rhombohedral Pb3MgSeTe3 in R3m, No. 160
functional: vdW-DF-C09
formation energy per atom: -0.37 eV per atom

orthorhombic In2S2BrI in Pmm2, No. 25
functional: r²SCAN+rVV10
remark: doubtful
hole effective mass (harmonic mean over directions): 0.603 m_0

trigonal Al5ScN6 in P31m, No. 157, with the lattice vectors of GaAl5N6
functional: B3LYP
computed electronic band gap: 5.87 eV

hexagonal W3Ti2C2N3 in P-6m2, No. 187
functional: SCAN
mean atomic volume: 10.2 Å^3/atom

trigonal MgAs2O6 in P-31m, No. 162
functional: SevenNet-l3i5 (machine-learned potential)
C44: 48.60 GPa
ν_VRH: 0.273
longitudinal acoustic velocity (polycrystalline average): 6.905 km s⁻¹
transverse elastic wave velocity in the polycrystal: 3.859 km s⁻¹
Debye temperature (elastic): 584.6 K

AuPbSb in F-43m
functional: r²SCAN
lowest zone-centre optic mode frequency (negative when imaginary): 66.34 cm^-1

tetragonal ScLaS2 in P4/mmm, No. 123
functional: SOGGA11
computed electronic band gap: 0.00 eV

monoclinic NbCuO3 in C2/m, No. 12, (100) in-plane biaxial strain of +3%, no out-of-plane cell relaxation
functional: DD-RSH-CAM
computed Eg (direct): 3.185 eV
experiment: unstrained NbCuO3 (C2/m): smallest direct gap 2.09 eV (powder, diffuse reflectance)

Ti5CrSe6 in P-31m
functional: MACE-MPA-0 (machine-learned potential)
remark: doubtful: the cell and its end members may not have kept one structure
ΔE_mix vs. P63/mmc TiSe and P63/mmc CrSe: 15.55 meV/atom

tetragonal NiNb2 in I4/mcm, No. 140, +0.8% isotropic strain within the (100) plane
functional: MACE-MPA-0 (machine-learned potential)
lowest zone-centre optic mode frequency (negative when imaginary): 105.6 cm^-1

rhombohedral Sb4Se3 in R-3m, No. 166, uniaxial strain ε = -2% along [1-100]
functional: rVV10
lowest zone-centre optic mode frequency (negative when imaginary): 28.05 cm^-1

orthorhombic In2Ti3Sc3 in Amm2, No. 38
functional: PBEsol
formation energy per atom: -0.18 eV per atom

orthorhombic bismuth(III) fluoride in Cmcm, No. 63
functional: HSE06+D3
remark: without LO-TO splitting
highest-frequency Γ mode without LO–TO splitting: 427 cm^-1

trigonal ZrV3S5Te3 in P3m1, No. 156
functional: PBEsol+DMFT
computed electronic band gap: 0.00 eV

trigonal carborundum in P3m1, No. 156, +3% isotropic strain within the (11-20) plane
functional: HSE06
computed Eg (direct): 3.641 eV
strain energy: 32.47 meV/atom
avg. in-plane stress (+ = tension): 16.10 GPa
experiment: unstrained SiC (3C, F-43m): smallest direct gap 6.0 eV (298 K)

zircon-type lutetium(III) phosphate in I41/amd, No. 141
functional: sX-LDA
computed Eg (direct): 7.747 eV
experiment: optical gap 8.6 eV (host exciton creation energy)

tetragonal GaNiAu2 in P4/mmm, No. 123, with the lattice vectors of Ir2NiGa
functional: r²SCAN
magnetic moment: 0.00 μ_B/atom

monoclinic AuNa4IBrCl in P2/m, No. 10
functional: DD-r²SCANH
computed electronic band gap: 3.97 eV

orthorhombic TaTi2 in Cmcm, No. 63, with the lattice vectors of Ti2V
functional: r²SCAN
mean nearest-neighbour (NN) spacing: 2.649 Å
average of the 12 shortest interatomic distances from the Ta site: 2.833 Å

HfGe2 in Cmcm, -4.5% biaxial strain in the (010) plane
functional: PBEsol
electronic DOS in a window of about ±0.2 eV centered on the Fermi energy: 0.301 states/eV per atom
strain energy: 60.12 meV/atom
avg. in-plane stress (+ = tension): -13.26 GPa

CrReFeAl in Pmmm
functional: mTASK
electronic DOS in a window of about ±0.4 eV centered on the Fermi energy: 0.681 states/eV per atom

tetragonal Au2LaB2C in I4/mmm, No. 139
functional: r²SCAN
formation energy per atom: -0.31 eV per atom

2H-SnS2 in P-3m1, +1.5% shear strain between [1-100] and [0001]
functional: PET-MAD-S 1.6+D3(BJ) (machine-learned potential)
lowest zone-centre optic mode frequency (negative when imaginary): 202.5 cm^-1
directionally averaged lattice thermal conductivity κL at 300 K: 10.32 W/m-K
lattice contribution to the thermal conductivity normal to the c axis at 300 K: 14.61 W/m-K
phonon thermal conductivity along the c-axis at 300 K: 1.752 W/m-K
Tr(κL)/3 at 300 K with zero isotopic mass variance: 10.55 W/m-K
experiment: SnS2 (P-3m1): thermal conductivity 3.45 W/(m K) (nanostructure, 16 nm, in the basal plane, 295 K, microfabricated thermoelectric measurement platform)

tetragonal Sn4AuIr in P4/mmm, No. 123
functional: PET-OMat-S (machine-learned potential)
formation energy per atom: -0.22 eV per atom